Calculated properties

## CsSnI2Br (Pmmm)
PET-OMat-S (machine-learned potential) results
volume per atom: 45.8 A^3/atom

## SnGeS2Se2 (P3m1), 2 + 2 superlattice
PET-MAD-S 1.6+D3(BJ) (machine-learned potential) results
C44: 9.21 GPa
Poisson's ratio ν_H in the Hill approximation: 0.289

## YNbO4 (P2/c)
HSE06@PBE results
calculated VBM–CBM gap: 5.39 eV
experiment: YNbO4 (C2/c): band gap = 4.4 eV (transmittance)

## Ni1 Si1 V6 (Pm3̄), m/n superlattice, m = 1, n = 1
GGA-PBEsol results
magnetic moment per atom: 0.14 μB per atom

## NiPdGe2 (Pmn21), 2 + 2 superlattice
MACE-MPA-0 (machine-learned potential) results
enthalpy of formation: -0.37 eV atom⁻¹

## MoSTe, sheet, two layers, parallel, S over Te
HSE06 results
calculated minimum direct band gap: 0.728 eV

## Pb2CSn (P-4m2)
LDA results
enthalpy of formation: 0.95 eV atom⁻¹

## Cd3 Mg1 S4 (P4̄3m)
WC results
hole effective mass m_h* harmonically averaged over directions: 0.379 m₀